DFT results

CuPS3 [C2/m], C2/m order with 43% unlike pairs by HSE06 hybrid DFT -> calculated band gap 0.0 eV; vs experiment: CuPS3 (P42/mnm): band gap = 2.2 eV (298 K, UV-vis diffuse reflectance)
Rb<sub>2</sub>ReCl<sub>6</sub> [Fm-3m] by HSE06 hybrid DFT -> calculated band gap 2.9 eV